First-principles data

Calculations on the Ca2Zn2S3Se (11-20) surface (space group P3m1) (8.3 Å film) with HSE06@PBE yield an E_vac − E_VBM of 5.87 eV.

In experiments on Sn3N4 (Fd-3m), the ionisation energy is 5.9 eV (film). With DFT-PBE, we obtain for the β-Sn3N4 (0001) surface (3.4 Å film) an E_vac − E_VBM of 5.87 eV.

With AM05, we obtain for the (001) surface of alpha-PbF2 (space group Pnma) (3.9 Å film) an E_vac − E_VBM of 6.58 eV.

Calculations on a sheet of GaS with DFT-PBE yield an E_vac − E_VBM of 6.27 eV.

Calculations on the ScB2N3 (100) surface (space group C2/m) (10.6 Å film) with DFT (LDA) yield an E_vac − E_VBM of 4.79 eV.

With rSCAN, we obtain for a sheet of Mo2SeS3 an E_vac − E_VBM of 5.97 eV.

With DFT (LDA), we obtain for an isolated sheet of BiSbSeTe2 (space group C2/m) (1 layer) an E_vac − E_VBM of 5.35 eV.

Calculations on the polar orthorhombic ZrO2 (010) surface (15.3 Å film) with revPBE yield an E_vac − E_VBM of 6.87 eV.

With HSE06@PBE, we obtain for an isolated sheet of WMoSe4 (space group Cc) (2 layers) (remark: doubtful) an E_vac − E_VBM of 5.17 eV.

Calculations on an isolated sheet of CdCl2-type MnCl2 (3 layers) with hybrid DFT (HSE06) (remark: not the ground state) yield an E_vac − E_VBM of 7.72 eV.

Calculations on the InGaNSb (11-20) surface (space group P3m1) (7.7 Å film) with RPBE+D3 yield an E_vac − E_VBM of 4.29 eV.

With DFT (LDA), we obtain for the (0001) surface of ilmenite-type LiNbO3 (space group R-3) (9.4 Å film) an E_vac − E_VBM of 7.09 eV.

Calculations on an isolated sheet of CaCdI4 (space group P2/m) (4 layers) with PBE+D3(BJ) yield an E_vac − E_VBM of 6.45 eV.

Calculations on the (11-20) surface of InGaN2 (space group P3m1) (10.1 Å film) with r²SCAN+rVV10 yield an E_vac − E_VBM of 5.58 eV.

Calculations on an isolated sheet of TlGaSeTe (space group R3m) (1 layer) with rev-vdW-DF2 (remark: doubtful) yield an E_vac − E_VBM of 5.32 eV.

Calculations on an isolated sheet of MoW3S8 with optB86b-vdW yield an E_vac − E_VBM of 5.94 eV.

Calculations on an isolated sheet of GeSSe with DFT-PBE (remark: doubtful) yield an E_vac − E_VBM of 5.66 eV.

Calculations on a thin (0001)-oriented layer of Si3N4 (about 7 Å thick, with P for the outermost N) with DFT-PBE yield an E_vac − E_VBM of 5.79 eV.

With AM05, we obtain for the (11-20) surface of ScZn2Te3H (space group P-6m2) (9.7 Å film) an E_vac − E_VBM of 4.66 eV.

Experimentally, CdSe (wurtzite, P63mc) has an ionisation energy of 6.62 eV ((110) face, photothreshold). Calculations on the zinc-blende CdSe (110) surface (11.0 Å film) with DFT-PBE yield an E_vac − E_VBM of 5.69 eV.

Calculations on the SrAgAs (11-20) surface (space group P63/mmc) (8.9 Å film) with revPBE+D3(BJ) yield an E_vac − E_VBM of 3.54 eV.

With r²SCAN+D3(BJ)-ATM, we obtain for the (001) surface of YSc2N3 (space group Cmcm) (7.0 Å film) an E_vac − E_VBM of 3.36 eV.

In experiments on AlN (P63mc), the ionisation energy is 9.5 eV (air-exposed epitaxial film, unchanged after sputter and anneal, synchrotron ARUPS). With RPBE, we obtain for the w-AlN (10-10) surface (13.5 Å film) an E_vac − E_VBM of 5.51 eV.

With DFT-PBE, we obtain for the (11-20) surface of CuPt-ordered InAlP2 (space group R3m) (8.1 Å film) an E_vac − E_VBM of 5.54 eV.

With MS2, we obtain for a sheet of 1T-HfS2 (space group P-3m1) (3 layers) an E_vac − E_VBM of 6.60 eV.

With rSCAN, we obtain for the (010) surface of Ga4PAsSb2 (space group Cm) (4.1 Å film) an E_vac − E_VBM of 5.34 eV.

In experiments on GaSe (phase not stated), the ionisation energy is 5.4 eV. With HSE06@PBE, we obtain for a sheet of beta-GaSe (space group P63/mmc) (1 layer) an E_vac − E_VBM of 6.29 eV.

With DFT-PBEsol, we obtain for the YTaO4 (010) surface (space group P2/c) (16.1 Å film) an E_vac − E_VBM of 7.44 eV.

Calculations on the Pb2MgSeTe2 (110) surface (space group I4mm) (12.6 Å film) with HSE06@PBE yield an E_vac − E_VBM of 4.69 eV.

Calculations on the ZnSnPAs (11-20) surface (space group R3m) (8.3 Å film) with DFT-PBEsol yield an E_vac − E_VBM of 4.93 eV.

Calculations on the (110) surface of Sc3Al2N5 (space group I4/mmm) (8.7 Å film) with DFT-PBEsol yield an E_vac − E_VBM of 3.65 eV.

Measurements on MoS2 (2H monolayer, P63/mmc) find an ionisation energy of 6.02 eV (monolayer, UPS). With DFT-PBE, we obtain for an isolated sheet of 3R-MoS2 (space group R3m) (5 layers) (remark: doubtful) an E_vac − E_VBM of 4.94 eV.